Calculated properties

K$_{2}$MgC$_{2}$O$_{6}$ (R$\bar{3}$m), neutral hydrogen interstitial, 33-atom host supercell by HSE06 (remark: doubtful) → calculated largest energy gap near the Fermi level 2.991 eV
SmTiGe(100) surface (I4/mmm), 4.0 Å thick by r²SCAN (remark: doubtful: the cell isn't fully relaxed) → total magnetic moment per atom 2.42 Bohr magnetons per atom
TiMoS$_{2}$Se$_{2}$ (P3m1), neutral fluorine interstitial, 24-atom host supercell by rVV10 (remark: doubtful: the cell, or its vacuum, may be too small for this result) → electronic density of states near the Fermi level (within about 0.4 eV) 0.241 states/eV per atom
Co$_{3}$Pd, (0001) surface slab, ca. 8 Å thick, outermost palladium exchanged for copper by PBEsol+SOC → work function Φ 4.99 eV
InGaBi2, (110) film, about 13 Å thick (on the ordered crystal's own axes) by HSE06 (remark: doubtful) → electronic density of states near the Fermi level (within about 0.2 eV) 0.335 states/eV per atom
CdZn$_{2}$SSe$_{2}$ (I$\bar{4}$m2) by PET-MAD-S 1.6+D3(BJ) (machine-learned potential) → frequency of the lowest Γ-point optical mode (negative values denote imaginary frequencies) 45.94 1/cm
MgPd$_{4}$Sn$_{2}$(0001) surface (R$\bar{3}$m), 21.7 Å thick by r²SCAN → calculated E$_{g}$ 0.00 eV
Sn$_{6}$SiO$_{8}$ (I$\bar{4}$m2), tellurium replacing tin, 1 in every 12 substituted by HSE06 → calculated largest energy gap near the Fermi level 1.401 eV, calculated energy gap between occupied and unoccupied states 1.401 eV
Rb2SnAs2 (Ibam), Te substituting for As, 1 in 12 by r²SCAN → net spin magnetic moment per cell 1 Bohr magnetons, largest single-site spin moment (m$_{max}$) 0.135 Bohr magnetons
CsVSSe2 (P-1), (010) surface, 19.7 Å film by HSE06 (remark: doubtful: the cell may not be fully relaxed) → E$_{vac}$ − E$_{CBM}$ 2.66 eV
2H-Ge by r²SCAN → strong-absorption edge at α = 10 × 10⁴ cm⁻¹ 1.821 eV, reflectance (589 nm) 43.92 %, refractive index n (λ = 589 nm) 4.743, extinction coefficient k at 589 nm 0.923, refractive index n (λ = 193 nm) 0.907, extinction coefficient k at 193 nm 2.677; vs lab value: Ge (Fd-3m): refractive index = 4.014 (single crystal, at 5500 nm, 295 K, minimum-deviation prism refractometry at 5.5 µm)
VMoS$_{3}$Se (Cm) by HSE06+D3(BJ) → largest single-site spin moment (m$_{max}$) 1.167 Bohr magnetons
Sr4Ni8GaSiGe2 (Pm) by r²SCAN → electronic density of states near the Fermi level (within about 0.4 eV) 0.430 states/eV per atom, formation energy referenced to the P21/m phases of Sr$_{2}$Ni$_{4}$GaGe and Sr$_{2}$Ni$_{4}$SiGe -0.911 meV atom⁻¹
ScAlO$_{3}$ perovskite, bromine replacing oxygen (site 1 of 2), 1 in every 24 substituted by optB88-vdW → net spin magnetic moment per cell 1 Bohr magnetons
SnGe (Cm), neutral Sn vacancy (next to 3 Ge and 1 Sn), 36-atom cell by r²SCAN (remark: doubtful: a label or description may not fit the structure that was computed) → electronic density of states near the Fermi level (within about 0.4 eV) 0.212 states/eV per atom
Sn3Ge2 (I-4m2), neutral Sn vacancy (site 1 of 3), 30-atom cell by r²SCAN → electronic density of states near the Fermi level (within about 0.4 eV) 0.211 states/eV per atom
WMo$_{2}$Ge$_{4}$Si$_{2}$(100) surface (Fmm2), 9.2 Å thick by LDA → work function Φ 4.62 eV
La$_{2}$Ir$_{4}$CoAs$_{3}$ (P$\bar{4}$m2), neutral iridium monovacancy (site 2 of 3), 30-atom host supercell by PBEsol+DMFT → largest persistent d-electron local moment in the paramagnet 1.392 Bohr magnetons, maximum equal-time d-shell moment 1.804 Bohr magnetons
La2Cs2SeSTe2 (Pm) by MN15 (remark: doubtful: it includes the strain energy of another functional's geometry) → formation energy referenced to the R3m phases of LaCsSeTe and LaCsSTe 1.539 meV atom⁻¹
MgB$_{2}$C$_{2}$(001) surface (Pnnm), 8.3 Å thick by HSE06 → calculated E$_{g}$ 2.14 eV
BaMgPdAl (R3m), gallium replacing aluminum, 1 in every 8 substituted by r2SCAN+SOC → electronic density of states near the Fermi level (within about 0.4 eV) 0.673 states/eV per atom
In$_{6}$AlP$_{6}$As (R3m), neutral phosphorus monovacancy (site 2 of 6), 42-atom host supercell by HSE06 → calculated energy gap between occupied and unoccupied states 0.000 eV, largest single-site spin moment (m$_{max}$) 0.118 Bohr magnetons
Li$_{2}$TlAsI$_{6}$(10$\bar{1}$0) surface (R$\bar{3}$), 8.3 Å thick by MS0 → E$_{vac}$ − E$_{CBM}$ 4.64 eV
Pb$_{2}$CdO$_{2}$I$_{2}$ (C2/m), nanosheet, 1-layer by r²SCAN → E$_{vac}$ − E$_{CBM}$ 2.87 eV
zinc-blende GaN (F$\bar{4}$3m), copper replacing gallium, 1 in every 16 substituted by PBEsol+SOC → net spin magnetic moment per cell 1.994 Bohr magnetons, largest single-site spin moment (m$_{max}$) 0.651 Bohr magnetons, magnitude of the largest atomic orbital magnetic moment 0.086 Bohr magnetons
Ca$_{2}$Cu$_{2}$Ga(010) surface (C2/c), 11.1 Å thick by HSE12s → calculated E$_{g}$ 0.00 eV
ZrTiTe$_{4}$ (P2/m), iron replacing titanium, 1 in every 4 substituted by HSE06 → electronic density of states near the Fermi level (within about 0.4 eV) 0.202 states/eV per atom, spin polarization ratio near the Fermi energy 14.67 %, net spin magnetic moment per cell 4.917 Bohr magnetons, largest single-site spin moment (m$_{max}$) 3.791 Bohr magnetons
InGa6P7 (R3m) by HSE06 → calculated largest energy gap near the Fermi level 1.986 eV, calculated energy gap between occupied and unoccupied states 1.986 eV
MnAlSi (P4/nmm) by PBEsol → K$_{0}$ 151 GPa
CuHg$_{3}$Co$_{4}$S$_{8}$ (R$\bar{3}$m) by PET-OMat-S (machine-learned potential) → volume per atom 18.1 Å³ per atom
Mg$_{3}$Y$_{3}$CuGe$_{2}$(10$\bar{1}$0) surface (P$\bar{6}$2m), 12.4 Å thick by HSE06 (remark: doubtful: it includes the strain energy of another functional's geometry) → specific surface energy 1.30 J/m²
Sn$_{7}$Si$_{5}$ (Pm), neutral tin monovacancy (site 7 of 7), 24-atom supercell, Si-rich conditions by TM (remark: doubtful: it includes the strain energy of another functional's geometry) → E$_{form}$ 2.79 eV